Calculated properties

Formula	Symmetry	measured	Theory	Mean atomic volume [Å^3/atom]
half-Heusler ScPdSb	F-43m	-	PET-OMAD-S (machine-learned potential)	20.8
HfWTe₈	P422, no. 89	-	PBE	30.6
La₂Ni₂In	P4/mbm, no. 127	-	PBEsol	21.5
zinc-blende GeC	F-43m	-	r2SCAN	12.0
natrite (Na₂CO₃)	-	volume 11.56 Å³/atom (295 K, diffraction)	PBE	12.0
CrB-type ScSi	Cmcm, no. 63	-	PBEsol	17.6
SnSi3	P3m1	-	PET-OMAD-S (machine-learned potential)	23.2
GeSe	R3m, no. 160	GeSe (Pnma): volume 22.91 Å³/atom (diffraction)	rVV10	24.7
Sc₃AlO₆	R3, no. 146	-	rigid-ion Morse (force field)	10.9
ordered Ta₀.₅Nb₀.₅P	C2, no. 5	-	PBEsol	15.5
RbC8	P6/mmm	-	PET-OMat-S (machine-learned potential)	13.9
ordered Zr₀.₂₅Hf₀.₇₅O₂	C2/m, no. 12	-	PBE	12.8
cubic perovskite SrZrO₃	-	SrZrO3 (Pnma): volume 13.79 Å³/atom (diffraction)	SevenNet-l3i5 (machine-learned potential)	14.8
SnO₂	I4̄, no. 82	SnO2 (P42/mnm): volume 11.92 Å³/atom (diffraction)	PBE	24.3
Hg₅ZnSe₃Te₃	Cm, no. 8	-	PBEsol	30.6
WGe	P213	-	r2SCAN	15.4